Calculations on ScWRh6 in P4/mmm with r2SCAN meta-GGA yield an average volume per atom of 14 A^3/atom. With r2SCAN meta-GGA, we obtain for Sr8AgGa2 in Cm an average volume per atom of 43 A^3/atom. Calculations on Ag6InGa in R-3 with r2SCAN meta-GGA yield an average volume per atom of 18 A^3/atom. Calculations on Cs2LiRuH6 in P-3m1 with r2SCAN meta-GGA yield an average volume per atom of 17 A^3/atom. With r2SCAN meta-GGA, we obtain for EuI2·2H2O in C2/c an average volume per atom of 18 A^3/atom. Calculations on PtN2Se2 in C2/m with r2SCAN+rVV10 yield an average volume per atom of 22 A^3/atom. With r2SCAN meta-GGA, we obtain for Mn10CuGe5 in I422 an average volume per atom of 14 A^3/atom. With r2SCAN+rVV10, we obtain for C10H18Al2N2O12 in C2 an average volume per atom of 8 A^3/atom. Measurements on it find a volume of 8.45 Å³/atom (210 K, diffraction). Calculations on CePdAl in P-62m with r2SCAN meta-GGA yield an average volume per atom of 21 A^3/atom. Calculations on Mg2AgGaAl in P21/m with r2SCAN meta-GGA yield an average volume per atom of 19 A^3/atom. With r2SCAN+rVV10, we obtain for La5NSe4 in I4/mmm an average volume per atom of 26 A^3/atom. Calculations on RbKVSeS2 in C2/m with r2SCAN+rVV10 yield an average volume per atom of 29 A^3/atom. With r2SCAN meta-GGA, we obtain for hcp indium in P63/mmc an average volume per atom of 26 A^3/atom. Experimentally, In (I4/mmm) has a volume of 26.02 Å³/atom (diffraction). With r2SCAN+U, we obtain for LaCoF5 in C2/c an average volume per atom of 16 A^3/atom. With r2SCAN+U, we obtain for Cu2CoF6 in C2/m an average volume per atom of 12 A^3/atom. Calculations on Ti12PdIn3 in P4/mmm with r2SCAN meta-GGA yield an average volume per atom of 18 A^3/atom.